When SrAu3 (space group R-3m) is calculated with PET-OMat-S (machine-learned potential), the volume is 24.7 Å³ per atom.

We ran GFN1-xTB (tight binding) on triclinic Ti9O17 (space group P-1) (+2% isotropic strain within the (010) plane) and found that its volume is 9.6 Å³ per atom. When unstrained Ti9O17 (P-1) is measured, the volume is 10.45 Å³/atom (diffraction).

When tetragonal FeSi5 (space group I4/mcm) is calculated with DFT (r2SCAN), the volume is 12.9 Å³ per atom.

We ran PET-OMat-S (machine-learned potential) on orthorhombic PtPd2Ti3Ge2Si (space group Amm2) (ε_[001] = +3%, uniaxial) and found that its volume is 15.7 Å³ per atom.

We ran DFT (PBEsol) on C40 tantalum disilicide (space group P6422) (+1.5% isotropic strain within the (0001) plane) and found that its volume is 14.7 Å³ per atom. In the lab, unstrained TaSi2 (P6422) shows a volume of 14.47 Å³/atom (diffraction).

When anti-CdI2-type tantalum hemicarbide (+3% isotropic strain within the (11-20) plane) is calculated with DFT (r2SCAN), the volume is 14.4 Å³ per atom. When unstrained Ta2C (P-3m1) is measured, the volume is 13.77 Å³/atom (293 K, diffraction).

We ran optB88-vdW on L12 TiPt3 (space group Pm-3m) (+1% uniaxial strain along [001]) and found that its volume is 15.5 Å³ per atom. Measurements on unstrained TiPt3 (Pm-3m) find a volume of 14.80 Å³/atom (diffraction).

We ran DFT (r2SCAN) on orthorhombic SnAg2Cu3 (space group Amm2) and found that its volume is 15.3 Å³ per atom.

We ran PBEsol+D3(BJ) on tetragonal AlNaSi (space group P4/nmm) (-1% isotropic strain within the (001) plane) and found that its volume is 19.3 Å³ per atom. As measured, unstrained AlNaSi (P4/nmm) has a volume of 21.03 Å³/atom (diffraction).

We ran rev-vdW-DF2 on Na2Y2SbCl5 (space group I4/mmm) (at 1 GPa) and found that its volume is 28.1 Å³ per atom.

When hexagonal SnKP (space group P63mc) is calculated with DFT (PBEsol), the volume is 28.9 Å³ per atom.

We ran DFT (PBEsol) on tetragonal TiInAgCu2Se4 (space group P-42m) and found that its volume is 24.4 Å³ per atom.

We ran DFT (r2SCAN) on fcc rhodium (-1% isotropic strain within the (110) plane) and found that its volume is 13.5 Å³ per atom. Experiment gives unstrained Rh (Fm-3m) a volume of 13.75 Å³/atom (diffraction).

We ran PET-MAD-S 1.6 (machine-learned potential) on rhombohedral InAg2CuLa4 (space group R-3m) and found that its volume is 27.1 Å³ per atom.

We ran r2SCAN+rVV10 on rhombohedral VZr3Se8 (space group R-3m) and found that its volume is 25.2 Å³ per atom.

When trigonal ordered Zr0.75Ti0.25As (space group P3m1) (at p = 5 GPa) is calculated with PET-OMAD-S (machine-learned potential), the volume is 18.4 Å³ per atom.

We ran MACE-MPA-0 (machine-learned potential) on tetragonal CoMn2Ge (space group P4/mmm) and found that its volume is 12.2 Å³ per atom.

When trigonal ZnLiNaO2 (space group P3m1) (ε_[0001] = -1.2%, uniaxial) is calculated with DFT (PBEsol), the volume is 10.7 Å³ per atom.

We ran rev-vdW-DF2 on Hf2ZrTiSe8 (space group P2) (-1.6% biaxial strain in the (100) plane) and found that its volume is 23.5 Å³ per atom.

We ran r2SCAN+rVV10 on Ti2SnS6 (space group P-3m1) and found that its volume is 20.6 Å³ per atom.

We ran r2SCAN+D3(BJ) on orthorhombic Cu2Sr2O5 (space group Pbam) and found that its volume is 12.1 Å³ per atom.

We ran DFT (r2SCAN) on cubic Ni5CoS8 (space group F-43m) (ε_[110] = +0.8%, uniaxial) and found that its volume is 14.7 Å³ per atom.

We ran WC on orthorhombic ZnGeO3 (zinc metagermanate) (space group Amm2) and found that its volume is 14.4 Å³ per atom.

We ran DFT (PBEsol) on tetragonal RhCrTi2 (space group P4/mmm) and found that its volume is 13.8 Å³ per atom.